DFT results

Within LDA, SrAgO2 (P4/mmm) (+1.6% uniaxial strain along [001], other dimensions held) is found to have a density of states within about 0.2 eV of the Fermi level of 0.161 states/eV per atom, a mean Fermi velocity of 8.007 10⁵ m/s, an energy relative to the unstrained cell of 1.738 meV/atom and a uniaxial stress, positive in tension of 2.362 GPa.
HfZrN2O (I4mm) was studied in MS0, where its volume equals 17.4 Å³ per atom.
FrCu3S2 (P-3m1) was studied in r2SCAN, where its lattice constant a equals 5.348 Å, its lattice constant c equals 6.866 Å, its density equals 4.665 g/cm³ and its mean distance to the nearest neighbour equals 2.405 Å.
Within PBEsol, PbSn2ZnSeS3 (Cm) is found to have a bulk modulus of 37 GPa.
Within PBEsol, BaGa (R-3m) (+1.5% uniaxial strain along [11-20]) is found to have an energy relative to the unstrained cell of 1.113 meV/atom and a uniaxial stress, positive in tension of 0.703 GPa.
BaCaZnAu2 (I-4m2) was studied in r2SCAN, where its formation energy equals -0.62 eV per atom.
SrCa2Ga (P4/mmm) was studied in PBEsol, where its density of states within about 0.2 eV of the Fermi level equals 0.949 states/eV per atom, its shear modulus (Hill average) equals 14.38 GPa, its Young's modulus (Hill average) equals 35.54 GPa, its elastic constant C11 equals 45.41 GPa, its elastic constant C12 equals 8.34 GPa and its elastic constant C13 equals 14.72 GPa.
Within r2SCAN, CaLa2Zn (P4/mmm) is found to have a density of states within about 0.2 eV of the Fermi level of 1.075 states/eV per atom and a mean Fermi velocity of 2.553 10⁵ m/s.
lutetium vanadate (P2/c) was studied in PBEsol, where its volume equals 10.8 Å³ per atom. Experimentally, LuVO4 (I41/amd) has a volume of 12.80 Å³/atom (298 K, diffraction).
Sc4As3S (Cmmm) (+2% biaxial strain in the (001) plane) was studied in r2SCAN, where its lattice constant a equals 7.812 Å, its lattice constant b equals 11.04 Å, its lattice constant c equals 3.784 Å, its density equals 4.444 g/cm³, its mean distance to the nearest neighbour equals 2.719 Å and its shortest distance from Sc to its first shell of neighbours equals 2.716 Å.
Within r2SCAN+rVV10, SnGeO2 (P4/nmm) (+2% uniaxial strain along [100]) (remark: without LO-TO splitting) is found to have a highest zone-center phonon frequency of 556 cm⁻¹.
InBiOTe (Cmme) (at 1.5 GPa) was studied in optB86b-vdW, where its density of states within about 0.2 eV of the Fermi level equals 0.440 states/eV per atom.
Within r2SCAN, Nb3Co2Cu (P-3m1) (-1% uniaxial strain along [11-20]) is found to have a volume of 14.2 Å³ per atom.
Within r2SCAN+rVV10, RuAu3 (Pm-3m) (on the lattice of RuPt3) is found to have a theoretical band gap of 0.00 eV.
Within HSE06, BeHg4STe4 (Imm2) is found to have a theoretical smallest direct gap of 0.244 eV.
Within r2SCAN, Sc2Ag3 (I4/mmm) is found to have a volume of 19.2 Å³ per atom.